DFT results

## CuSbF4 (Cmmm)
DFT (PBEsol) results
lattice parameter a: 6.941 Å
unit cell dimension b: 7.150 Å
lattice parameter c: 3.564 Å
density ρ: 4.907 g/cm³
mean nearest-neighbour (NN) spacing: 2.148 Å
first-shell Cu bond distance (max.): 2.217 Å

## lithium thioindate (P3m1, No. 156)
DFT (PBE) results
remark: doubtful
hole eff. mass (directional harmonic avg.): 0.878 m_0

## Na3In2Cl5 (C2/m), on the lattice of Na3Ag2Cl5
DFT (PBE) results
remark: doubtful
hole eff. mass (directional harmonic avg.): 1.219 m_0

## TaCo2 (Fd-3m, No. 227)
EAM (force field) results
mean atomic volume: 13.0 Å³/atom
experiment: volume 12.59 Å³/atom (diffraction)

## Mo3ReS6Se2 (P3m1), +4.5% shear strain between [1-100] and [11-20]
r²SCAN+D3(BJ) results
electronic DOS in a window of about ±0.4 eV centered on the Fermi energy: 0.237 states/eV per atom
strain-induced change in total energy: 8.542 meV per atom
shear component of the stress tensor: 3.282 GPa

## platinum silicide (Pm-3m, No. 221)
MACE-MPA-0 (machine-learned potential) results
C11: 176.1 GPa
C12: 201.3 GPa
C44: 2.87 GPa

## ordered Al0.75In0.25P (P-43m, No. 215)
HSE06@PBE results
theoretical minimum direct energy gap: 2.414 eV

## HCoSe2 (Cmcm, No. 63), at a pressure of 5 GPa
PET-OMat-S (machine-learned potential) results
mean atomic volume: 15.8 Å³/atom

## Ge3Sb4 (P63/m)
PBE+D3(BJ) results
remark: doubtful: it includes the strain energy of another functional's geometry
ΔE_f: 0.31 eV/atom

## NiMn (Amm2, No. 38), at a pressure of 10 GPa
rev-vdW-DF2 results
electronic DOS in a window of about ±0.4 eV centered on the Fermi energy: 1.308 states/eV per atom
maximum local spin moment: 1.740 μB

## KMoS2 (P-1, No. 2), +1% [100] uniaxial strain
DFT (PBE) results
effective mass of electrons: 0.63 m_0

## fergusonite lanthanum niobate, +3% equibiaxial strain in (001)
DFT (PBEsol) results
first-shell O bond distance (max.): 1.885 Å
out-of-plane strain normal to (001): -2.750 %

## Hf3ZrO8 (Pmm2), +0.8% biaxial strain in the (100) plane
HSE06@PBE results
theoretical minimum direct energy gap: 6.447 eV

## Ti2ZrMoSi4 (C2/m)
MACE-MPA-0 (machine-learned potential) results
mean atomic volume: 16.0 Å³/atom

## Tl2Ga2SSe3 (P3m1, No. 156)
r²SCAN+D3(BJ)-ATM results
theoretical minimum direct energy gap: 0.462 eV

## Si3GeSn2 (Imm2, No. 44)
DFT (PBE) results
remark: doubtful
electronic DOS in a window of about ±0.2 eV centered on the Fermi energy: 0.091 states/eV per atom

## ScAl2N3 (P63mc), on the lattice of GaAl2N3
DFT (PBEsol) results
effective mass of electrons: 0.86 m_0

## ordered CoGe0.5Si0.5 (P21, No. 4), +0.75% [100] uniaxial strain
DFT (PBEsol) results
mean atomic volume: 11.3 Å³/atom

## TaNb2VO10 (Amm2, No. 38)
r2SCAN meta-GGA results
remark: doubtful
effective mass of electrons: 1.25 m_0

## SnGeSeTe (Pmn21, No. 31), +2% [001] uniaxial strain
HSE06@PBE results
theoretical minimum direct energy gap: 1.016 eV

## cubic barium chloride (Fm-3m, No. 225)
DFT (PBE) results
lattice parameter a: 7.392 Å
density ρ: 3.425 g/cm³
mean nearest-neighbour (NN) spacing: 3.201 Å
experiment: a = 7.34 Å (fluorite); BaCl2 (α, rhombic, Pnma): density 3.92 g/cm³ (293 K)

## Ga4TeSeS2 (Amm2)
r2SCAN meta-GGA results
ΔE_f: -0.43 eV/atom

## ordered Sn0.5Si0.5O2 (P-3m1, No. 164)
DFT (PBE) results
theoretical band-gap energy: 1.55 eV

## W2Co3Ag (R-3m, No. 166)
revTPSS results
remark: doubtful: it includes the strain energy of another functional's geometry
ΔE_f: 0.43 eV/atom